DFT results

crystal; case; theory; largest spin moment on one atom [μB]; experimental value
pyrochlore Lu2V2O7; pressure: 8 GPa; LAK; 0.999; Lu2V2O7 (Fd-3m) at ambient pressure: ordered moment = 0.95 μB (powder, for V, 5 K, SQUID saturation moment per V)